KZnSeF [P63mc]; r²SCAN; effective mass of electrons 0.23 m_0
CaLa$_{4}$Mg$_{2}$ [No. 166]; r²SCAN; ε″ (interband, 0.5 eV) 81; ε″ (interband, 0.75 eV) 52; ε″ (interband, 1 eV) 37; ε″ (interband, 1.25 eV) 31; ε″ (interband, 1.5 eV) 31; ε″ (interband, 2 eV) 19
C$_{16}$H$_{17}$NO$_{3}$S [No. 2]; r2SCAN+rVV10; mean atoms-in-molecules (AIM) charge on C 0.23 e; mean atoms-in-molecules (AIM) charge on H 0.08 e; mean atoms-in-molecules (AIM) charge on O -1.19 e; mean atoms-in-molecules (AIM) charge on N -1.34 e; mean atoms-in-molecules (AIM) charge on S 0.00 e
Ho$_{2}$Re$_{3}$Si$_{5}$ [No. 128]; r²SCAN; elastic modulus c$_{11}$ 337 GPa; elastic modulus c$_{12}$ 128 GPa; elastic modulus c$_{13}$ 110 GPa; elastic modulus c$_{33}$ 258 GPa; elastic modulus c$_{44}$ 87.2 GPa; elastic modulus c$_{66}$ 119 GPa
Bi$_{2}$Pd$_{4}$Sb$_{2}$Zr$_{3}$ [No. 121]; r²SCAN; Zr–Pd nearest-neighbor distance 2.66 Å; Pd–Bi nearest-neighbor distance 2.75 Å; Pd–Sb nearest-neighbor distance 2.77 Å
BaWO$_{4}$ (barium tungstate) [No. 63]; r²SCAN; E$_{form}$ -2.77 eV/atom; vs expt.: BaWO4 (I41/a): formation enthalpy -402 kcal/mol (298 K)
BrClHY [No. 187]; r2SCAN+rVV10; Y–H nearest-neighbor distance 2.18 Å; Y–Cl nearest-neighbor distance 2.79 Å; Y–Br nearest-neighbor distance 2.91 Å
AsB$_{2}$Ni$_{6}$ [No. 71]; r²SCAN; ε″ (interband, 3 eV) 9.6; ε″ (interband, 5 eV) 7.6
CuNSZr [No. 166]; r2SCAN + spin-orbit coupling; hole-band spin splitting 0.00 meV; spin-splitting coefficient α$_{VB}$ 0.00 eV Å; conduction band spin-splitting energy 0.00 meV; CB spin-splitting coefficient α 0.00 eV Å
BaRh2Cu [R-3m]; r²SCAN; average QTAIM atomic volume of Ba 28.9 Å³; average QTAIM atomic volume of Rh 22.2 Å³; average QTAIM atomic volume of Cu 17.6 Å³
C6H3Br3N2 [Pca21]; r2SCAN+rVV10; average QTAIM atomic volume of C 10.3 Å³; average QTAIM atomic volume of H 5.4 Å³; average QTAIM atomic volume of N 12.7 Å³; average QTAIM atomic volume of Br 33.6 Å³
CrTiN [P4/nmm]; r²SCAN; mean imaginary dielectric constant ε₂ due to interband transitions at wavelengths of 800 to 2500 nm 29
GdK$_{3}$O$_{8}$V$_{2}$ [No. 11]; r²SCAN; mean atoms-in-molecules (AIM) charge on K 0.86 e; mean atoms-in-molecules (AIM) charge on Gd 2.24 e; mean atoms-in-molecules (AIM) charge on V 2.22 e; mean atoms-in-molecules (AIM) charge on O -1.16 e
C$_{10}$H$_{4}$F$_{2}$O$_{2}$S [No. 62]; r2SCAN+rVV10; atomic volume 10.9 Å³/atom; vs expt.: volume 11.22 Å³/atom (120 K, diffraction)
C13H15N3O2S [P-1]; r2SCAN+rVV10; mean atoms-in-molecules (AIM) charge on C 0.18 e; mean atoms-in-molecules (AIM) charge on H 0.09 e; mean atoms-in-molecules (AIM) charge on O -1.39 e; mean atoms-in-molecules (AIM) charge on N -1.35 e; mean atoms-in-molecules (AIM) charge on S 3.17 e
Ca8Pd2Sn [C2/m]; r²SCAN; ρλ product along the least favorable axis 48.7 ×10⁻¹⁶ Ω m²